First-principles data

Crystal; Symmetry; Case; Method; Remark; Result; measured
β-Ga2Se3; #9; Ge_Ga center (site 1 of 2), 8.33% Ge substitution; DFT (PBEsol); -; "calculated widest gap in the density of states around EF 0.422 eV; calculated HOMO-LUMO energy gap ΔEHL 0.000 eV"; undoped Ga2Se3 (β, Cc): band gap 1.98 eV (300 K, electrical)
Ni2Fe3; #123; Co_Fe center (site 3 of 4), 8.33% Co substitution; DFT (PBEsol); doubtful; "electronic density of states near the Fermi level (within about 0.4 eV) 0.880 states/eV per atom; spin polarization around the Fermi energy -21.53 %; net μ_spin per cell 33.67 μB"; -
ZnO; -; (10-10) surface plane, t_film = 5.6 Å; PBE+D4; -; electron affinity χ 4.5 eV; electron affinity 4.6 eV ((10-10) face)
antifluorite Li2S; Fm-3m; (111) surface, 6.6 Å film; HSE03; -; electron affinity χ 1.1 eV; -
WN; #194; v_W⁰ center (site 2 of 2), 32 atoms per supercell; RPBE; -; electronic density of states near the Fermi level (within about 0.4 eV) 0.316 states/eV per atom; -
Cd2HgSTe2; Imm2; (010) surface, 4.5 Å film; PBE0@PBE; -; calculated band gap 2.9 eV; -
Ca3SrO4; #166; (11-20) surface plane, t_film = 8.6 Å; rigid-ion Morse (force field); -; specific surface energy 1.3 J m⁻²; -
Hg6Au2S3O; #25; -; DFT-LDA; doubtful: it includes the strain energy of another functional's geometry; enthalpy of formation 0.0 eV per atom; -
fcc La; #225; (1 1 0) surface plane, t_film = 10.9 Å; DFT (PBEsol); -; electron work function 2.9 eV; La (P63/mmc): work function 3.3 eV (value at 0 K)
Ti2VS4Se2; P3m1; -; r2SCAN+D3(BJ); -; "electronic density of states near the Fermi level (within about 0.4 eV) 0.329 states/eV per atom; spin polarization around the Fermi energy 56.04 %; largest local magnetic moment (spin contribution) 1.159 μB"; -
SnNiCuAg; #31; (1 0 0) surface plane, t_film = 4.5 Å; DFT (PBE); -; "⟨dNN⟩ 2.630 Å; z_max − z_min of the slab's atomic positions 2.817 Å; smallest interatomic separation 2.617 Å"; -
AlB2-type MgB2; P6/mmm; Cd substituting for Mg, 1 in 8; DFT (PBE); -; electronic density of states near the Fermi level (within about 0.4 eV) 0.219 states/eV per atom; -
delta-Al3Ni2; P-3m1; neutral Al vacancy (6-fold site), 30-atom cell; DFT-LDA; -; electronic density of states near the Fermi level (within about 0.4 eV) 0.336 states/eV per atom; -
TaVO5; Pmm2; N substituting for O (site 3 of 6), 5% N; DFT (PBE); doubtful: the moment doesn't fit the electron count, so bands are partly filled on this k-mesh; "net μ_spin per cell 0.875 μB; largest local magnetic moment (spin contribution) 0.320 μB"; -
SnSi3; #160; v_Sn⁰ center, 28-atom cell, Sn-rich growth conditions; DFT (PBE); doubtful: it includes the strain energy of another functional's geometry; formation energy 1.8 eV; -
corundum-type In2O3; #167; (0001) surface plane, t_film = 7.4 Å; PBE0@PBE; -; valence band maximum below the vacuum level 8.1 eV; In2O3 (Ia-3): ionisation energy 8.15 eV
w-BN; P63mc; (11-20) surface, 6.4 Å film; PET-OMat-S (machine-learned potential); -; specific surface energy 2.3 J m⁻²; -
Sc2YN3; #139; (1 1 0) surface plane, t_film = 6.9 Å; PET-OMAD-S+D3(BJ) (machine-learned potential); -; specific surface energy 1.7 J m⁻²; -
Au4Ag; Immm; (001) surface, 7.4 Å film; DFT (PBE); -; calculated band gap 0.0 eV; -
NbTaK2O6; #225; Ca_K center, 1 of 6 replaced; MACE-MPA-0 (machine-learned potential); -; ΔE_sub -2.1 eV; -
GeSi3O8; #10; Hf_Ge center, 1 of 4 replaced; PET-OMAD-S (machine-learned potential); -; ΔE_sub -3.7 eV; -
Pt2GeSi; #6; -; DFT (PBEsol); -; electronic density of states near the Fermi level (within about 0.4 eV) 0.261 states/eV per atom; -
Pd4S; #114; (1 0 0) surface plane, t_film = 5.1 Å; DFT-LDA; -; specific surface energy 1.4 J m⁻²; -
SnMn3; -; (0001)-cut slab, around 8 Å in thickness; r2SCAN meta-GGA; -; net spin moment 2.4 μB per atom; -